formula & space group & observed & theory & volume [Å³ per atom] \\
\hline
CoYSr$_{2}$O$_{5}$ & Pnma & - & r2SCAN+U & 15 \\
Mn$_{3}$Si$_{4}$O$_{12}$ & P-1 & - & r2SCAN+U+rVV10 & 12 \\
Li$_{3}$AlSiO$_{7}$C & P2$_{1}$/m & - & HSE & 10 \\
Al$_{2}$CoSe$_{4}$ & P2$_{1}$/m & - & r2SCAN+rVV10 & 23 \\
Pd$_{14}$FeTi$_{5}$ & P4/m & - & r²SCAN & 15 \\
AlGa$_{2}$SbTe$_{6}$ & C2/m & - & r2SCAN+rVV10 & 33 \\
WTi$_{2}$Al$_{3}$La$_{4}$Ba$_{2}$O$_{18}$ & P-3 & - & HSE & 12 \\
CoScGe & P-62m & - & r²SCAN & 16 \\
RbFeSiO4 & I-4 & - & r2SCAN+U & 17 \\
VLiF$_{3}$ & P6$_{3}$22 & - & r²SCAN & 11 \\
Mg$_{2}$La$_{2}$Te$_{5}$ & P-4m2 & - & r2SCAN+rVV10 & 35 \\
VO$_{2}$F (vanadium dioxide fluoride) & P1 & - & r2SCANh & 11 \\
VNi$_{3}$O$_{5}$ & Pbcm & - & r2SCAN+U & 10 \\
FeWB & Pnma & - & r²SCAN & 10 \\
Hg$_{2}$IF & P-42$_{1}$m & - & r2SCAN+rVV10 & 28 \\
VRu$_{2}$O$_{7}$ & P2$_{1}$/c & - & r2SCAN+rVV10 & 10 \\
IrAl$_{2}$O$_{6}$ & P4$_{2}$/mnm & - & r²SCAN & 9 \\
Ag2PtO3 & C2/m & - & r²SCAN & 14 \\
Na$_{2}$K$_{3}$SiP$_{3}$ & P2$_{1}$/c & - & r²SCAN & 25 \\
TiCo$_{3}$S$_{5}$ & P-3m1 & - & r2SCAN+rVV10 & 15 \\
GaReI6 & P-1 & - & r2SCAN+rVV10 & 41 \\
α-diarsenic tritelluride & - & volume = 28.47 Å³/atom (diffraction) & rev-vdW-DF2 & 29 \\
Mg$_{2}$Ge$_{3}$O$_{8}$ & C2/m & - & r²SCAN & 10 \\
Y$_{3}$GeTaCl$_{5}$ & P2$_{1}$/m & - & r2SCAN+rVV10 & 24 \\